Simulation summary

formula  symmetry  system  method  remark  result  expt.
chalcopyrite CdGeAs2  -  -  PBEsol  without LO-TO splitting  highest phonon wavenumber at q = 0 (without LO–TO splitting) 261 1/cm  highest zone-centre phonon 274 cm⁻¹ (at room temperature, by Raman scattering, on a slice of an ingot)
tetragonal Sn2HfTiO6  P4/mmm  -  MACE-MPA-0 (machine-learned potential)  -  volume 13.4 A^3/atom  -
monoclinic Tl2BiSbS4  C2/m  -  PBEsol  -  Voigt–Reuss–Hill shear modulus 25.29 GPa; E_VRH 64.57 GPa  -
orthorhombic Ta2Nb3C2N3  Amm2  -  r²SCAN  -  lattice parameter a 2.868 Å; lattice parameter b 2.994 Å; c 25.85 Å; mass density 10.57 g/cm3; mean NN distance 2.230 Å; distance from nitrogen to the closest atom in its first coordination shell 2.197 Å  -
Al4NPSb2  R3m  -  PBEsol  -  density of states within about 0.2 eV of the Fermi energy 0.186 states/eV per atom  -
orthorhombic Fe2Pt3Ni3  Pmm2  -  PET-OMat-S (machine-learned potential)  -  formation energy per atom -0.17 eV/atom  -
trigonal PtFe2  P-3m1  -  PBE  -  formation energy per atom -0.01 eV/atom  -
monoclinic FeCo2NiB4  Pm  -  PBEsol  -  formation energy per atom -0.45 eV/atom  -
RhCo3  Pmm2  +3% uniaxial strain along [001]  MACE-MPA-0 (machine-learned potential)  -  E_strained − E_unstrained 7.863 meV per atom; σ (uniaxial, tension positive) 6.869 GPa  -
cubic MnFeGa4O8  F-43m  -  PET-OMat-S (machine-learned potential)  not the ground state  Voigt–Reuss–Hill shear modulus 56.09 GPa; E_VRH 150.6 GPa; C11 200.1 GPa; C12 138.6 GPa; C44 83.84 GPa; Hill-averaged Poisson ratio 0.342  -
Ba  Fm-3m  -  PBE  -  calculated energy band gap 0.00 eV  Ba (bcc, Im-3m): band gap 0 eV (a metal, no gap)
monoclinic Mn2SSe  C2/m  [001] axis strained uniaxially by +1.6%  LDA  -  net spin moment 0.00 μ_B/atom  -
BaZrGe2O7  Imma  -  PBE0  -  calculated direct band gap 4.727 eV  -
rhombohedral CdMgSSe  R3m  -  rSCAN  -  calculated direct band gap 1.888 eV  -
monoclinic Se3Cl2  P21/c  [100] axis strained uniaxially by -2.4%  SCAN  -  electron effective mass m* 0.81 mₑ  -
tetragonal ZrNbN2  P4/mmm  -  PET-OMat-S (machine-learned potential)  -  volume 11.6 A^3/atom  -